Simulation summary

Task: estimate the DFT-r2SCAN result for TaSi (Pnma).
Answer: lattice constant a 6.404 Å, lattice constant b 3.823 Å, lattice constant c 4.952 Å, density 11.45 g/cm³, mean distance to the nearest neighbour 2.494 Å and shortest distance from Ta to its first shell of neighbours 2.576 Å

Task: estimate the DFT-PBEsol result for Al3AsP2 (P3m1, #156).
Answer: lattice constant a 3.915 Å, lattice constant c 9.589 Å, density 2.842 g/cm³ and mean distance to the nearest neighbour 2.381 Å

Q: What does DFT-r2SCAN give for 2H delafossite CuO2Y?
A: The lattice constant a is 3.533 Å, the lattice constant c is 11.33 Å, the density is 5.002 g/cm³, the mean distance to the nearest neighbour is 1.927 Å, the shortest distance from Cu to its first shell of neighbours is 1.808 Å and the longest distance from Cu to its first shell of neighbours is 1.808 Å.
When it is measured, a = 3.522, c = 11.42 Å (powder).

Task: estimate the DFT-PBEsol result for ordered CuGaTe1.5S0.5 (C2, #5).
Answer: lattice constant a 12.87 Å, lattice constant b 5.816 Å, lattice constant c 5.803 Å, density 5.801 g/cm³, mean distance to the nearest neighbour 2.388 Å and β of the conventional cell 116.1 °

Q: What does DFT-r2SCAN give for ordered AlAs0.5Sb0.5 (P3m1, #156)?
A: The lattice constant a is 4.180 Å, the lattice constant c is 6.902 Å, the density is 3.985 g/cm³, the mean distance to the nearest neighbour is 2.522 Å, the shortest distance from Al to its first shell of neighbours is 2.473 Å and the longest distance from Al to its first shell of neighbours is 2.674 Å.

Q: What does DFT-r2SCAN give for Al3Co4Ge (Pmmm, #47)?
A: The lattice constant a is 2.848 Å, the lattice constant b is 4.010 Å, the lattice constant c is 8.015 Å, the density is 7.063 g/cm³, the mean distance to the nearest neighbour is 2.433 Å and the mean distance from Al to its 14 nearest neighbours is 2.623 Å.

Task: estimate the DFT-r2SCAN result for AgPdSn4 (P4/mmm, #123).
Answer: lattice constant a 4.608 Å, lattice constant c 6.789 Å, density 7.938 g/cm³, mean distance to the nearest neighbour 2.833 Å and mean distance from Ag to its 8 nearest neighbours 2.906 Å

Q: What does DFT-r2SCAN give for HfOZr (P3m1, #156)?
A: The lattice constant a is 3.238 Å, the lattice constant c is 5.182 Å, the density is 10.08 g/cm³, the mean distance to the nearest neighbour is 2.308 Å, the shortest distance from Zr to its first shell of neighbours is 2.336 Å and the longest distance from Zr to its first shell of neighbours is 2.336 Å.

Q: What does rVV10 give for Cl2Ge (P2_12_12_1, #19) (remark: doubtful)?
A: The lattice constant a is 5.955 Å and the mean distance to the nearest neighbour is 2.469 Å.

Task: estimate the DFT-r2SCAN result for ordered Sn0.5Ge2Si0.5N4 (R3m, #160).
Answer: lattice constant a 5.843 Å, lattice constant c 14.43 Å, density 6.413 g/cm³ and mean distance to the nearest neighbour 1.898 Å

Task: estimate the DFT-r2SCAN result for Ba2NF (R-3m) (at 4 GPa).
Answer: lattice constant a 3.923 Å, lattice constant c 19.34 Å, density 5.947 g/cm³, mean distance to the nearest neighbour 2.746 Å, shortest distance from F to its first shell of neighbours 2.852 Å and longest distance from F to its first shell of neighbours 2.852 Å

Q: What does DFT-PBEsol give for Mn4Al3Si (P4/mmm) (+0.75% biaxial strain in the (001) plane)?
A: The lattice constant a is 2.859 Å, the lattice constant c is 11.74 Å, the density is 5.687 g/cm³, the mean distance to the nearest neighbour is 2.479 Å, the shortest distance from Si to its first shell of neighbours is 2.388 Å and the longest distance from Si to its first shell of neighbours is 2.388 Å.